Computed values

As measured, Co3Sn2S2 (R-3m) has an ordered moment of 0.3 μB (rhombohedral shandite, for Co, earlier transport measurements as cited). Co3Sn2S2 [R-3m] was studied in DFT-r2SCAN, where its density of states within about 0.2 eV of the Fermi level equals 0.299 states/eV per atom, its spin polarisation near the Fermi level equals 97.62 % and its largest spin moment on one atom equals 0.414 μB. C6H13ClN2 [Cmc2_1] (at 2 GPa) was studied in HSE06+D3(BJ), where its electron effective mass equals 1.13 m_e. Co4CN [Fdd2] was studied in DFT-r2SCAN, where its density of states within about 0.4 eV of the Fermi level equals 0.871 states/eV per atom. Within MACE-MPA-0 (machine-learned potential), Zr2TiPt4Si4 [Immm] (+1.2% uniaxial strain along [010]) is found to have a volume of 16.3 Å³/atom. Experimentally, TiIrGe (Pnma) has a Debye temperature of 399 K (polycrystal, calorimetric, T^3 term of low-temperature specific heat). Within DFT-HSE06, TiIrGe [P-6m2] is found to have a longitudinal speed of sound in a polycrystal of 5.363 km/s, a transverse speed of sound in a polycrystal of 2.734 km/s and an elastic Debye temperature of 371.5 K. Within DFT-r2SCAN, Zr4NbC4 [I4/m] is found to have an elastic constant C33 of 358.9 GPa, an elastic constant C44 of 109.2 GPa, a Poisson's ratio (Hill average) of 0.235, a longitudinal speed of sound in a polycrystal of 7.433 km/s, a transverse speed of sound in a polycrystal of 4.372 km/s and an elastic Debye temperature of 597.1 K. Measurements on AlTaO4 (C2/m) find a volume of 11.73 Å³/atom (diffraction). Within DFT-r2SCAN, AlTaO4 [Cmcm] is found to have a volume of 11.8 Å³/atom. NbCo4Pt [F-43m] (-1.5% biaxial strain in the (001) plane) was studied in DFT-PBEsol, where its density equals 12.30 g/cm³, its mean distance to the nearest neighbour equals 2.425 Å, its shortest distance from Co to its first shell of neighbours equals 2.287 Å, its longest distance from Co to its first shell of neighbours equals 2.345 Å and its strain normal to the (001) plane equals 1.283 %. Y3Co2Sn3 [C2/m] (-0.75% biaxial strain in the (001) plane) was studied in DFT-r2SCAN, where its volume equals 22.1 Å³/atom. Within optB86b-vdW+SOC, MgCoIrSn [F-43m] is found to have a magnetic moment of 0.09 μB/atom. AuCu5 [Pmmn] (+1.5% uniaxial strain along [001]) was studied in DFT-r2SCAN, where its computed band gap equals 0.00 eV. Li6LaSc [P4/mmm] was studied in DFT-r2SCAN, where its density of states within about 0.2 eV of the Fermi level equals 0.938 states/eV per atom. ZrTi2PdSi4 [Pm] (+1.6% biaxial strain in the (010) plane) was studied in DFT-r2SCAN, where its longest distance from Ti to its first shell of neighbours equals 3.042 Å and its strain normal to the (010) plane equals -1.339 %. Within DFT-r2SCAN, Pt2NiCu9 [Cmmm] (+3% biaxial strain in the (001) plane) is found to have a density of states within about 0.4 eV of the Fermi level of 0.522 states/eV per atom, an energy relative to the unstrained cell of 6.814 meV/atom and a mean in-plane stress, positive in tension of 2.900 GPa. Measurements on C3H12GaN (R3m) at ambient pressure find a = 9.297, c = 6.665 Å (150 K, diffraction). C3H12GaN [R3m] (at 6 GPa) was studied in HSE06+D3, where its lattice constant a equals 8.346 Å, its lattice constant c equals 5.997 Å, its density equals 1.816 g/cm³, its mean distance to the nearest neighbour equals 1.215 Å, its shortest distance from H to its first shell of neighbours equals 1.087 Å and its longest distance from H to its first shell of neighbours equals 1.538 Å. LuAg5 [C2/m] was studied in DFT-r2SCAN, where its formation energy equals -0.11 eV/atom.